Computed values

We ran DD-r²SCANH on KMg4Sb3 (space group R-3m) and found that its calculated smallest direct gap is 1.782 eV. We ran PBE0 on Sr2H4SeS3 (space group Cm) (-3% uniaxial strain along [001]) and found that its calculated smallest direct gap is 5.215 eV. When ZrSe2 (space group C2/m) is calculated with GGA-PBEsol, the calculated smallest direct gap is 0.398 eV. Experimentally, ZrSe2 (P-3m1) has a smallest direct gap of 1.61 eV. We ran r2SCAN meta-GGA on Mg2 S5 Se3 Zn6 (space group P3m1, trigonal) and found that its calculated smallest direct gap is 2.228 eV. We ran HSE06 hybrid DFT on Cd1 In2 O6 Sn1 (space group R3, rhombohedral) ([1$\bar{1}$00] axis strained uniaxially by +1.5%) and found that its calculated smallest direct gap is 2.572 eV. When H6 Pd1 Rb2 (space group Fm$\bar{3}$m, cubic) ([110] axis strained uniaxially by +1.6%) is calculated with HSE06 hybrid DFT, the calculated smallest direct gap is 4.504 eV. When Bi1 Ge1 O5 Sb1 (space group Cm, monoclinic) is calculated with GGA-PBEsol, the calculated smallest direct gap is 2.263 eV. When Mg2STe (space group P3m1) is calculated with mBJ, the calculated smallest direct gap is 2.697 eV. When Pt3 Rb2 Te4 (space group Fmmm, orthorhombic) is calculated with DD-r²SCANH, the calculated smallest direct gap is 1.863 eV. We ran HSE03 on silver aluminium telluride (space group P3m1, trigonal) and found that its calculated smallest direct gap is 1.004 eV and its hole mass (harmonic mean over directions) is 0.344 m_e. Experiment gives AgAlTe2 (chalcopyrite, I-42d) a band gap of 2.35 eV. We ran HSE06 hybrid DFT on Be3 Hg1 S4 (space group Cmmm, orthorhombic) (remark: doubtful) and found that its calculated smallest direct gap is 0.747 eV. We ran HISS on Al2 Ca3 Te6 (space group R3, rhombohedral) and found that its calculated smallest direct gap is 1.736 eV.